- B2 AlRu in Pm-3m: r2SCAN+SOC bulk modulus 221 GPa [experimental value: bulk modulus 208 GPa (polycrystal, experimental column of Table 8)]
- CsCl-type AgMg: PET-OMat-S (machine-learned potential) bulk modulus 62 GPa [experimental value: bulk modulus 66 GPa]
- cadmium sulfide in F4̄3m, at the lattice parameters of CdSe: Stillinger-Weber (force field) bulk modulus 45 GPa [experimental value: unstrained CdS (greenockite, P63mc): bulk modulus 60.7 GPa (single crystal, 298 K, adiabatic, constant electric field)]
- palladium: DFT-LDA bulk modulus 227 GPa [experimental value: bulk modulus 193 GPa (compressibility)]